Calculated properties

Formula & Space group & Case & Method & Electron affinity [eV] & lab value \\
\hline
Al4PAs2Sb & Cm & (010) surface, 8.1 Å film & DFT-LDA & 4.5 & - \\
Ga3ScAl2N6 & P31m & (10-10) surface, 9.7 Å film & GGA-PBE & 3.5 & - \\
tetragonal silicon diselenide (SiSe2) & I-42d & (110) surface plane, 8.5 Å thick layer & DFT-LDA & 4.5 & - \\
monoclinic Al6P4SbAs & Cm & (010) surface plane, 11.9 Å thick layer & GGA-PBEsol & 4.5 & - \\
monoclinic ordered In0.6Al0.2Ga0.2As & Cm & (010) surface plane, 4.2 Å thick layer & GGA-PBE & 3.6 & - \\
monoclinic Bi3SbSe3Te3 & Pm & ultrathin sheet, 1 ML & PBE+D3(BJ) & 4.7 & - \\
2H-tungsten ditelluride & - & ultrathin sheet, number of layers: 2 & RPBE & 3.5 & - \\
orthorhombic ordered Hf0.5Zr0.5O2 & Pmmn & (010) surface plane, 7.2 Å thick layer & HSE06@PBE & 1.7 & - \\
LiAlO2 & P41212 & (001) surface, 7.8 Å film & RPBE & 2.3 & - \\
antifluorite lithium selenide & - & (110) surface plane, 4.3 Å thick layer & RPBE & 1.1 & - \\
Sn2S3Se & C2/m & sheet, 2 layers & r2SCAN+D3(BJ) & 5.1 & - \\
chalcopyrite MgSnAs2 & I-42d & (110) surface plane, 4.3 Å thick layer & GGA-PBE & 4.2 & - \\
Ga2AlP2As & P3m1 & (11-20) surface, 3.9 Å film & HSE06@PBE & 3.4 & - \\
2H-MoTe2 & P63/mmc & sheet, 2 layers & DFT-LDA & 4.0 & MoTe2 (P63/mmc): electron affinity 4.14 eV (film, 5.6 nm, UPS valence edge combined with the Tauc gap) \\
rhombohedral GeBi2Te4 & R-3m & ultrathin sheet, 1 ML & rev-vdW-DF2 & 4.4 & - \\
trigonal lanthanum yttrium oxide (LaYO3) & P3m1 & (11-20) surface plane, 5.7 Å thick layer & optB88-vdW & 1.7 & - \\